We ran MACE-MPA-0 (machine-learned potential) on Ti2CSi (space group Pmm2) (+1.6% biaxial strain in the (001) plane) and found that its atomic volume is 13.6 Å³ per atom.

In the lab, Ru (P63/mmc) shows a volume of 13.55 Å³/atom (diffraction). We ran SevenNet-l3i5 (machine-learned potential) on face-centered cubic Ru and found that its atomic volume is 14.0 Å³ per atom.

When orthorhombic sodium lanthanum hafnium oxide NaLaHf2O6 (space group Amm2, orthorhombic) is calculated with DFT (PBE), the atomic volume is 13.9 Å³ per atom.

When Hg5Se4Te (space group Imm2) is calculated with DFT (PBEsol), the atomic volume is 30.1 Å³ per atom.

We ran DFT (PBEsol) on orthorhombic InAlAsSb (space group Pmm2, orthorhombic) (ε_[001] = +3.6%, uniaxial) and found that its atomic volume is 28.8 Å³ per atom.

We ran DFT-LDA on Mg2ZnO3 (space group I4/mmm) (+0.75% biaxial strain in the (001) plane) and found that its atomic volume is 9.4 Å³ per atom.

We ran PET-OMat-S (machine-learned potential) on BiTiO3 (space group Pm-3m) and found that its atomic volume is 12.5 Å³ per atom.

We ran PBE+U on Sr4GdGa9 (space group R-3m) and found that its atomic volume is 23.9 Å³ per atom.

When orthorhombic magnesium cadmium zinc selenide Mg6CdZnSe8 (space group Cmmm, orthorhombic) (-1% equibiaxial strain in (100)) is calculated with DFT-LDA, the atomic volume is 19.4 Å³ per atom.

When monoclinic NbSnSe2Te2 (space group P2/m, monoclinic) (-3% equibiaxial strain in (001)) is calculated with rev-vdW-DF2, the atomic volume is 27.3 Å³ per atom.

We ran PET-OMat-S (machine-learned potential) on rhombohedral SnGeSi12 (space group R3m, rhombohedral) and found that its atomic volume is 21.6 Å³ per atom.

We ran SevenNet-0 (machine-learned potential) on rhombohedral K2HN (space group R3m, rhombohedral) and found that its atomic volume is 20.6 Å³ per atom.